First-principles data

| crystal | space group | system | method | remark | result | experiment |
|---|---|---|---|---|---|---|
| wurtzite BP | P63mc | -1% biaxial strain in the (0001) plane | DFT (PBE) | - | electron effective mass 0.35 mₑ | unstrained BP (zincblende, F-43m): electron mass 0.67 m_e (300 K) |
| CaCl2 | - | sheet | r2SCAN+D3(BJ) | - | E_vac − E_VBM 8.6 eV | - |
| SnSi4Ge5 | I-4m2 | -1.2% biaxial strain in the (001) plane | DFT (PBE) | - | direction-averaged hole mass m_h (harmonic mean) 0.097 mₑ; strain energy per atom 2.731 meV/atom; average in-plane stress (σ_xx + σ_yy)/2 (tensile > 0) -1.591 GPa | - |
| PtIr7 | Cmmm, No. 65 | +2.4% equibiaxial strain in (010), other strain components zero | r2SCAN meta-GGA | - | mean distance to the closest neighbouring atom 2.758 Å; distance from platinum to the closest atom in its first coordination shell 2.777 Å; longest center-to-vertex distance in the Pt coordination polyhedron 2.798 Å | - |
| NiPtSi | P6_3/mmc, No. 194 | P = 10 GPa | DFT (PBE) | - | atomic volume 12 Å3/atom | - |
| SnGe | F222, No. 22 | biaxially strained by -1.2% in the (100) plane | GFN1-xTB (tight binding) | - | atomic volume 20 Å3/atom | - |
| Ge2InGaTe5 | R3m | - | DFT-LDA | - | electronic DOS in a window of about ±0.2 eV centered on the Fermi energy 0.269 states/eV per atom | - |
| BaTiO2S | Pm | -0.8% uniaxial strain along [010] | DFT (PBE) | doubtful | electron effective mass 1.08 mₑ | - |
| CaCuNiF6 | P-31c | - | PBE+U | - | atomic volume 13 Å3/atom | - |
| Al6P5As | Cm, No. 8 | - | GFN1-xTB (tight binding) | - | atomic volume 21 Å3/atom | - |
| NbScGe4 | F222, No. 22 | in the ScNbSi4 lattice | r2SCAN meta-GGA | - | electronic DOS in a window of about ±0.2 eV centered on the Fermi energy 0.296 states/eV per atom | - |
| In3N2As | P3m1, No. 156 | - | SevenNet-l3i5 (machine-learned potential) | - | c44 20.75 GPa; Poisson's ratio ν_H in the Hill approximation 0.370; estimated Vickers hardness (empirical correlation) 3.807 GPa; longitudinal wave velocity of the polycrystalline aggregate 4.408 km s⁻¹; aggregate shear-wave velocity V_S 2.002 km s⁻¹; Θ_D (elastic) 248.9 K | - |
| Cd3In2SiO8 | Cm | - | DFT-LDA | - | cell length a 17.86 Å; b-axis lattice constant 3.168 Å; c-axis lattice parameter 6.342 Å; density ρ 6.769 g/cm³; mean distance to the closest neighbouring atom 2.003 Å; cell angle beta (conventional cell) 98.71 deg | - |
| TiZrBa2O6 | P4/mmm, No. 123 | ε_[110] = +2.4%, uniaxial | HSE06 hybrid DFT | - | calculated band gap 3.1 eV | unstrained TiZrBa2O6 (alloy, Pm-3m): band gap 3.3 eV (diffuse reflectance) |
| Cu3HfO4 | P2/m, No. 10 | P = 1.5 GPa | SCAN | - | maximum site-projected spin moment 0.642 μ_B | - |
| ScTlMo2O8 | P-3m1 | - | DFT-LDA | doubtful | electron effective mass 1.28 mₑ | - |
| Al8CuAg3 | C222, No. 21 | biaxially strained by +1.6% in the (001) plane | DFT (PBE) | doubtful | strain energy per atom 3.805 meV/atom | - |
| PdCo2V | R-3m, No. 166 | - | DFT (PBE) | - | formation enthalpy -0.1 eV per atom | - |
| ZnMgO2 | P-4m2, No. 115 | biaxially strained by -1% in the (001) plane | DFT (PBE) | - | atomic volume 12 Å3/atom | - |
| MgHg3ZnTe5 | Imm2 | -0.75% biaxial strain in the (100) plane | DFT (PBEsol) | - | strain energy per atom 0.824 meV/atom; average in-plane stress (σ_xx + σ_yy)/2 (tensile > 0) -0.516 GPa | - |
| RuZrPbSnO6 | Imm2, No. 44 | - | r2SCAN meta-GGA | doubtful: it includes the strain energy of another functional's geometry | formation enthalpy -1.9 eV per atom | - |
| PZT 50/50 (Pb2ZrTiO6) | P4/mmm, No. 123 | P = 7.5 GPa | HSE06 hybrid DFT | - | calculated direct gap E_g,dir 3.322 eV | - |
| Pd3Pt2Fe3 | P-4m2, No. 115 | in the Fe3Pt2Ni3 lattice | DFT-LDA | - | magnetic moment per atom 1.2 Bohr magnetons per atom | - |
| PbAg2Si | P6_3/mmc, No. 194 | - | DFT (PBE) | doubtful: it includes the strain energy of another functional's geometry | formation enthalpy 0.5 eV per atom | - |